With AM05, we obtain for W incorporated on the Cr sublattice in Cr2 H4 K2 Mg1 O10 in P-1, #2 (1-in-6 replacement) (remark: doubtful: it includes the strain energy of another functional's geometry) a substitutional energy of -1.2 eV.

Calculations on Pb incorporated on the Ga sublattice in Ga1 Pd1 Rh1 Ti1 in I-4m2, #119 (1-in-8 replacement) with DFT (r2SCAN) yield a lattice parameter along the a axis of 4.006 Å, a lattice constant c of 7.314 Å, a mean dopant-site bond length (CN = 12) of 2.836 Å and a change in average atomic volume of 2.046 %.

Calculations on a neutral vacant Se site (next to 1 Hg and 3 Zn) in Cd1 Hg1 Se4 Zn2 in P1, #1 (32-atom simulation cell) with hybrid DFT (HSE06) yield a theoretical largest Eg near the Fermi energy of 1.631 eV and a theoretical ε(lowest unoccupied) − ε(highest occupied) of 1.631 eV.

With SevenNet-0+D3(BJ) (machine-learned potential), we obtain for La substituting for Ce in CsCeCuS3 in Cmcm (1 in 6) a substitutional energy of 0.1 eV.

With r2SCAN+SOC, we obtain for a sheet of In2TeS in R3m (2 layers) (remark: doubtful) a VBM depth below vacuum of 5.6 eV.

With DFT (PBEsol), we obtain for Y3BiC6N12 in R3 a theoretical Eg of 3.3 eV.

Calculations on D019 Fe3Ge with DFT-LDA yield an average DOS within approximately ±0.4 eV of the Fermi level of 1.047 states/eV per atom, a spin polarisation near the Fermi level of -21.07 % and a maximum local spin moment of 1.907 Bohr magnetons. In the lab, it shows an ordered moment of 2 μB (hexagonal kagome, Mn3Sn type, for Fe).

With SCAN, we obtain for Br3 Ca2 Cd1 Sb1 in P4/mmm, #123 an average DOS within approximately ±0.4 eV of the Fermi level of 0.174 states/eV per atom.